Calculated properties

WZr2SnS8 in C2/m
functional: PBE
density of electronic states g(E) within roughly 0.4 eV on either side of the Fermi level: 0.322 states/eV per atom

Mo4STe7 in Cm
functional: r2SCAN
remark: doubtful: it includes the strain energy of another functional's geometry
formation energy: -0.36 eV/atom

tetragonal CdMgZn$_2$Se$_4$ in P$\bar{4}$2m, +0.8% isotropic strain within the (110) plane
functional: HSE06@PBE
calculated electronic band gap: 2.01 eV

4H-elemental silicon
functional: LDA
mean atomic volume: 19.9 Å^3/atom
experiment: Si (Fd-3m): volume = 20.02 Å³/atom (300 K, diffraction)

rhombohedral Zr$_4$TiN$_5$ in R$\bar{3}$m, under biaxial strain of +1% in the (0001) plane, other dimensions fixed
functional: RPBE
density of electronic states g(E) within roughly 0.2 eV on either side of the Fermi level: 0.353 states/eV per atom

tetragonal MnFe$_2$Pd$_4$Ni$_5$ in P4mm
functional: PBEsol
density of electronic states g(E) within roughly 0.4 eV on either side of the Fermi level: 0.847 states/eV per atom
DOS spin polarization near E$_F$: -42.13 %
largest on-site spin moment: 3.495 Bohr magnetons

half-Heusler HfNiSi, +2.25% strain along the [001] axis, no transverse cell relaxation
functional: PBEsol
average distance from each atom to its closest neighbor: 2.502 angstrom
min. Hf–1NN distance: 2.502 angstrom
longest Hf–X distance (X = first-shell neighbor): 2.502 angstrom

tetragonal Hf$_2$Ag in I4/mmm
functional: LAK
mean atomic volume: 21.5 Å^3/atom

tetragonal Al$_2$AsP in P$\bar{4}$m2
functional: SevenNet-0+D3(BJ) (machine-learned potential)
formation energy: -0.51 eV/atom

orthorhombic PtNiSi$_2$ in Pmn2$_1$, [010] axis strained uniaxially by -0.5%
functional: PBEsol
longest Pt–X distance (X = first-shell neighbor): 2.797 angstrom
avg. transverse strain ε$_T$: 0.180 %

orthorhombic BaAg$_2$SnSe$_4$ in I222
functional: WC
remark: doubtful: the gap is so narrow that the bands may be crossed or inverted
calculated electronic band gap: 0.11 eV
experiment: band gap = 1.42 eV (298 K, diffuse reflectance)

monoclinic Ta$_5$TiC$_3$Si$_3$ in Cm
functional: PET-OMAD-S (machine-learned potential)
frequency of the lowest Γ-point optical mode (negative values denote imaginary frequencies): 81.80 cm^-1